Simulation summary

| crystal | symmetry | system | method | remark | result | lab value |
|---|---|---|---|---|---|---|
| Cd3ZnCsPAs2 | Fmmm, #69 | - | N12 | doubtful: the gap is so narrow that the bands may be inverted | hole mass (harmonic mean over directions) 0.247 m_e | - |
| (10-11)-oriented Pt4Co surface | R-3m, #166 | film 7.1 angstroms in thickness | r²SCAN | - | density of states within about 0.2 eV of the Fermi level 1.229 states/eV per atom; spin polarisation near the Fermi level -27.49 %; largest spin moment on one atom 2.288 μB | - |
| MgO2 | Pa-3 | Br substituting for Mg, 1 in 8 | HSE | - | theoretical widest gap near the Fermi level 2.578 eV; theoretical gap between filled and empty levels 1.840 eV; net spin moment of the cell 3 μB; largest spin moment on one atom 1.181 μB | MgO2 (Pa-3): optical gap 4.41 eV (nanostructure, UV-Vis absorption) |
| AlGaNAs | P2221, #17 | - | GGA-PBEsol | without LO-TO splitting | highest zone-center phonon 537 cm⁻¹ | - |
| Mo2Y2O7 | I41/amd, #141 | carbon dopant on an oxygen site (CO) (next to 4 Y), sublattice concentration 1/28 | r²SCAN | doubtful: it includes the strain energy of another functional's geometry | substitution energy 8.86 eV | - |
| Ruddlesden-Popper TiSr2O4 | I4/mmm, #139 | tellurium dopant on a titanium site (TeTi), sublattice concentration 1/5 | r²SCAN | - | lattice constant a 3.955 Å; lattice constant c 12.64 Å; mean distance from the doped site to its 6 nearest neighbours 2.117 Å; change in volume per atom 3.883 % | - |
| ordered In0.75Al0.25As | R3m, #160 | neutral arsenic monovacancy (VAs) (site 6 of 8), 48-atom supercell | TM | doubtful | net spin moment of the cell 0.333 μB; largest spin moment on one atom 0.045 μB | - |
| Sn4AsTe2S | P2/m, #10 | - | HSE | - | density of states within about 0.4 eV of the Fermi level 0.329 states/eV per atom | - |
| (11-20)-oriented LiN3 surface | R-3m, #166 | film 9.7 angstroms in thickness | WC | - | electron affinity 2.51 eV | - |
| V3Ag2S6Se | P-62m, #189 | - | SevenNet-0 (machine-learned potential) | - | volume 17.5 Å³ per atom | - |
| (010)-oriented AlY4Cl5 surface | C2/m, #12 | film 7.5 angstroms in thickness | r²SCAN | - | ionization energy 2.86 eV | - |
| Al₆C₃N₂ | R3̄m | Bi substituting for Al (next to 3 C), sublattice concentration 1/18 | GGA-PBEsol | doubtful | theoretical widest gap near the Fermi level 0.795 eV | - |
| ordered Al0.5Ga1.5Te5 | P1, #1 | - | TASK | - | electron effective mass 0.45 electron masses | - |
| (11-20)-oriented Ni3Pt2Co surface | P3m1, #156 | film 3.9 angstroms in thickness | PBEsol+DMFT | - | largest lasting moment of a d shell in the paramagnet 1.720 μB; largest instantaneous moment of a d shell 1.942 μB; mass enhancement of the quasiparticles 3.683 | - |
| In2ZnSc | Cmcm, #63 | neutral hydrogen at an interstitial site (H_i), 32 atoms per supercell, pure elements as reference | BEEF-vdW | doubtful: it includes the strain energy of another functional's geometry | formation energy 0.66 eV | - |
| NiCu2Ti5 | I4/mmm, #139 | - | EAM (force field) | - | bulk modulus 111 GPa | - |